CrMnO₄ (Cmmm), at 5 GPa | PBEsol | longest O bond length in the first coordination shell: 1.872 Å | volumetric strain: -1.900 %
Mg₆AuAg (P4/mmm) | EAM (force field) | Voigt–Reuss–Hill shear modulus: 20.09 GPa | aggregate Young's modulus Y (VRH): 53.44 GPa | elastic tensor component C11: 65.07 GPa | elastic tensor component C12: 45.80 GPa | elastic tensor component C13: 46.04 GPa | elastic tensor component C33: 64.85 GPa
body-centered cubic K | vdW-DF | average DOS within approximately ±0.2 eV of the Fermi level: 0.665 states/eV per atom | average band velocity magnitude at EF: 8.956 10⁵ m/s | Voigt–Reuss–Hill shear modulus: 2.65 GPa | aggregate Young's modulus Y (VRH): 7.02 GPa | elastic tensor component C11: 8.50 GPa | elastic tensor component C12: 5.72 GPa [experiment: shear modulus = 1.3 GPa (bcc), Young's modulus = 3.53 GPa (bcc, 90 K), C11 = 3.7 GPa (300 K), C12 = 3.15 GPa (bcc, single crystal, 295 K)]
NiMoO₃F₂ (Cmcm) | r2SCAN | total magnetic moment per atom: 0.00 μB per atom
Mo₂CoS₄ (C2/m), +2% biaxial strain in the (010) plane | PBE | volume per atom: 15.7 Å^3/atom [experiment: unstrained Mo2CoS4 (C2/m): volume = 15.82 Å³/atom (diffraction)]
Ca₅NiAl₄P₅ (P3m1) | PBE | total magnetic moment per atom: 0.00 μB per atom
anti-CdI2-type W₂C, -0.8% biaxial strain in the (0001) plane | MACE-MPA-0 (machine-learned potential) (remark: without LO-TO splitting) | highest-frequency Γ mode without LO–TO splitting: 488 cm^-1
Li₂NiMn₃O₈ (R3̄m), -0.5% biaxial strain in the (0001) plane | PBE (remark: not the ground state) | max. atomic spin moment ms: 2.443 μB | E_strained − E_unstrained: 0.443 meV per atom | avg. in-plane stress (+ = tension): -1.456 GPa [experiment: unstrained LiNi0.5Mn1.5O4 (cation-ordered cubic spinel, P4332): ordered moment = 2.8 μB (for Mn, 5 K, neutron powder diffraction)]